Calculated properties

## orthorhombic Sr2CaIr [Pnma], neutral vacant iridium site, 32-atom cell
OFR2 results
density of states N(E) averaged over approximately EF ± 0.4 eV: 0.638 states/eV per atom

## rhombohedral Al5As2Sb3 [R3m]
GGA-PBEsol results
computed band gap: 0.6 eV

## tetragonal Sc2Pd2Ag(100) slab [P4/mbm], 14.7 Å film
HISS results
remark: doubtful: it includes the strain energy of another functional's geometry
surface formation energy: 1.4 J m-2

## orthorhombic WTiMo2S8 [Pmm2], scandium at the molybdenum position (site 2 of 2), 1 in 4
HSE06+D3(BJ) results
remark: doubtful: it includes the strain energy of another functional's geometry
ΔE_sub: -0.5 eV

## chalcopyrite ZnSiN2, lithium at the zinc position, 1 in 8
LDA results
total magnetization of the cell: 0.997 Bohr magnetons
maximum atom-resolved spin moment: 0.110 Bohr magnetons

## alpha-As, 2D slab, 2 layers
HSEsol results
computed band gap: 1.4 eV
experiment: bulk As (grey amorphous): band gap 1.2 eV (300 K)

## PdCuGa, (100) thin film, about 8 Å thick, with Li for the outermost Cu
GGA-PBEsol results
remark: doubtful
density of states N(E) averaged over approximately EF ± 0.2 eV: 0.502 states/eV per atom

## rutile VO2 [P42/mnm], (101) surface, 11.9 Å film
HSE03 results
density of states N(E) averaged over approximately EF ± 0.2 eV: 0.124 states/eV per atom
spin polarisation near the Fermi level: 100 %
maximum atom-resolved spin moment: 1.190 Bohr magnetons

## monoclinic PtNi2Cu3 [Cm]
r²SCAN results
density of states N(E) averaged over approximately EF ± 0.4 eV: 1.071 states/eV per atom

## CsYCdBr6 [P312]
GGA-PBEsol results
Hill-averaged shear modulus GH: 4.36 GPa
polycrystalline Young's modulus (Hill): 11.71 GPa
elastic constant C11: 23.44 GPa
elastic constant C12: 11.98 GPa
elastic constant C13: 9.61 GPa

## tetragonal Sc2MoSi2(100) slab [P4/mbm], 6.7 Å film
LDA results
density of states N(E) averaged over approximately EF ± 0.2 eV: 1.073 states/eV per atom

## Mo2Sn3Te10 [C2/m]
MVS results
density of states N(E) averaged over approximately EF ± 0.4 eV: 0.523 states/eV per atom

## Sr3AgIn, (001) thin film, about 11 Å thick ({110} on the underlying tetragonal axes), with Ga for the outermost In
r²SCAN results
vacuum work function: 2.8 eV

## cubic PdAl2 [Fm-3m], ruthenium at the palladium position, 1 in 16
r2SCAN+SOC results
remark: doubtful
ΔE_sub: 1.0 eV

## beta-PbO2(001) slab, 3.4 Å film
optPBE-vdW results
ionization potential: 8.0 eV

## orthorhombic Ag2TlAsS4(010) slab [I222], 6.8 Å film
GGA-PBEsol results
surface formation energy: 0.2 J m-2

## MnP-type PdGe
r²SCAN results
cell volume per atom: 16 Å^3/atom
experiment: volume 15.75 Å³/atom (diffraction)

## Mg4Y3Cu2 [C2/m]
r²SCAN results
formation energy from the elements: -0.1 eV/atom

## orthorhombic Bi2SSe2(001) slab [Pnma], 11.5 Å film
HSE results
mean nearest-neighbor separation: 2.657 angstrom
distance between the top and bottom atomic planes of the slab: 10.64 angstrom
shortest nearest-neighbor distance: 2.543 angstrom

## MnAu5Cu6 [Immm]
HSE results
remark: doubtful: it includes the strain energy of another functional's geometry
formation energy from the elements: -0.1 eV/atom

## orthorhombic Zn3SSeTe [Imm2]
GGA-PBEsol results
transverse wave speed cT in a polycrystalline solid: 2.318 km s⁻¹
Debye temperature ΘD from the average sound velocity: 271.3 K

## orthorhombic Cd4HgSSe4 [Imm2], neutral vacant cadmium site (site 2 of 4), 30-atom cell, from the pure elements
HSE results
remark: doubtful: it includes the strain energy of another functional's geometry
formation enthalpy: 4.6 eV

## LaNiGa3 [I-4m2], (100) surface, 8.4 Å film
HISS+SOC results
computed band gap: 0.0 eV

## D011 NiAl3, platinum at the nickel position, 1 in 8
MS1 results
remark: doubtful: it includes the strain energy of another functional's geometry
ΔE_sub: -1.1 eV